Computed values

Ga$_{2}$Mn$_{6}$CN [P4/mmm, tetragonal] / PBE / net magnetic moment 0.71 μB per atom
ordered Sn$_{0.5}$Si$_{0.5}$O$_{2}$ [Cmmm, orthorhombic], (010) biaxial strain, ε = +1.5% / PBE / hole mass (harmonic mean over directions) 1.419 m_e
Fe2O3 [R-3c] / PBEsol (remark: doubtful: the average over energy may be far from the value at the Fermi level itself, and can even change the other way) / density of states within about 0.2 eV of the Fermi level 0.791 states/eV per atom
WTa [P4/mmm, tetragonal] / PBEsol / volume 16.9 Å³ per atom
PdPtTeSe$_{3}$ [Pc, monoclinic] / rev-vdW-DF2 / shortest distance from Te to its first shell of neighbours 2.593 Å / longest distance from Te to its first shell of neighbours 2.629 Å
Ga2Al2NSb3 [P-4m2] / MACE-MPA-0 (machine-learned potential) (remark: doubtful: it relaxed to a cell whose proportions differ from the given one's by over 8%) / formation energy 0.03 eV per atom
HgI2-type zinc chloride / GW (G0W0@PBE) / theoretical smallest direct gap 6.119 eV
marcasite-type ruthenium diantimonide / HSE06 / theoretical band gap 0.51 eV [measured: band gap 0.29 eV (marcasite, single crystal, electrical resistivity)]